{"formula": "O₂ScY", "sg": "R-3m", "case": "on the lattice of LaYO2", "xc": "GGA-PBEsol", "remark": "without LO-TO splitting", "maximum zone-center phonon frequency (no LO-TO splitting) [1/cm]": 471}
{"formula": "NiPd3In2", "sg": "P-3m1", "xc": "PET-OMat-S (machine-learned potential)", "remark": "without LO-TO splitting", "maximum zone-center phonon frequency (no LO-TO splitting) [1/cm]": 186}
{"formula": "Ti6Si2As", "sg": "P-62m", "xc": "GGA-PBEsol", "remark": "without LO-TO splitting", "maximum zone-center phonon frequency (no LO-TO splitting) [1/cm]": 403}
{"formula": "Hf₃Ir₄Ti", "sg": "Imm2", "case": "-1% biaxial strain in the (100) plane", "xc": "GGA-PBEsol", "remark": "without LO-TO splitting", "maximum zone-center phonon frequency (no LO-TO splitting) [1/cm]": 237}
{"formula": "α-N", "sg": "Pa-3", "case": "at 4.5 GPa", "experiment": "N2 (Pa-3) at ambient pressure: highest zone-centre phonon 2328 cm⁻¹ (Raman)", "xc": "HSE06+D3", "remark": "without LO-TO splitting", "maximum zone-center phonon frequency (no LO-TO splitting) [1/cm]": 2577}
{"formula": "AsGaIn₅PSb₄", "sg": "Cm", "case": "+0.5% uniaxial strain along [100]", "xc": "r²SCAN", "remark": "without LO-TO splitting", "maximum zone-center phonon frequency (no LO-TO splitting) [1/cm]": 294}
{"formula": "Hg₆S₅Se", "sg": "Pmm2", "xc": "r²SCAN", "remark": "without LO-TO splitting", "maximum zone-center phonon frequency (no LO-TO splitting) [1/cm]": 271}
{"formula": "Rb2CaMgF6", "sg": "Fm-3m", "case": "at 3 GPa", "xc": "SevenNet-0+D3(BJ) (machine-learned potential)", "remark": "without LO-TO splitting", "maximum zone-center phonon frequency (no LO-TO splitting) [1/cm]": 500}